Calculated properties

rock-salt PbSe (space group Fm-3m), -1% biaxial strain in the (001) plane by revTPSS (remark: without LO-TO splitting) → highest-frequency Γ mode without LO–TO splitting 71 cm^-1 [experimental value: unstrained PbSe (Fm-3m): zone-centre TO phonon = 5.4 meV (far-infrared reflection)]
hexagonal AlAuLa (space group P63/mmc, No. 194) by SevenNet-l3i5 (machine-learned potential) → volume 24.8 Å³ per atom
monoclinic AlSc5N6 (space group C2/m, No. 12), +1% biaxial strain in the (001) plane by GGA-PBE → elastic strain energy 3.055 meV atom⁻¹, mean in-plane stress (negative in compression) 4.573 GPa
tetragonal ThGeS (space group I4/mmm, No. 139) by r²SCAN → volume 22.5 Å³ per atom [experimental value: volume = 22.18 Å³/atom (diffraction)]
In2GaPAs2 (space group Cm) by PBEsol+D3(BJ) (remark: doubtful: the gap is so narrow that the bands may be crossed or inverted) → computed lowest direct band-gap energy E_dir 0.143 eV
orthorhombic FeYLi (space group Pnma, No. 62) by GGA-PBE → formation energy from the elements 0.27 eV/atom
monoclinic Ge5Si11 (space group Pm, No. 6), +1% biaxial strain in the (001) plane, other dimensions held by GGA-PBEsol → harmonic average of the effective mass of holes over crystal directions 0.162 mₑ, elastic strain energy 2.818 meV atom⁻¹, mean in-plane stress (negative in compression) 2.118 GPa
tetragonal Ga2BiLaO6 (space group I-42m, No. 121) by HSE06@PBE → computed E_g 3.72 eV
trigonal Zn3MgO4 (space group P3m1, No. 156), +2% uniaxial strain along [0001], other dimensions held by rigid-ion Morse (force field) → elastic strain energy 2.428 meV atom⁻¹, applied uniaxial stress (σ > 0 for tension) 3.337 GPa
hexagonal Pt2Si3 (space group P63/mmc, No. 194), +2.4% biaxial strain in the (0001) plane by GGA-PBEsol → density of states within about 0.2 eV of the Fermi energy 0.320 states/eV per atom
tetragonal Al2YScO6 (space group P4/mmm, No. 123) by MACE-MPA-0 (machine-learned potential) → elastic modulus C44 103.1 GPa, ν_VRH 0.259, polycrystalline longitudinal sound velocity 8.669 km/s, transverse acoustic velocity v_T in polycrystalline form 4.941 km/s, Θ_D (elastic) 761.2 K
tetragonal AlNiCoMn (space group P4mm, No. 99), +2.25% shear strain between [110] and [001] by GGA-PBE → density of states within about 0.2 eV of the Fermi energy 0.482 states/eV per atom, spin polarization near the Fermi level 31.76 %, maximum local spin moment 3.088 μB